With PBE, we obtain for Rb2WCl6 [No. 225] (at 1.5 GPa) a volume of 26.7 Å³ per atom. As measured, Rb2WCl6 (Fm-3m) at ambient pressure has a volume of 27.42 Å³/atom (293 K, diffraction).